Simulation summary

[HSE06] beta-TiLi2O3: volume per atom = 8.8 Å³/atom; vs lab value: volume = 8.86 Å³/atom (diffraction)
[r2SCAN] half-Heusler SnIrTi: volume per atom = 19.6 Å³/atom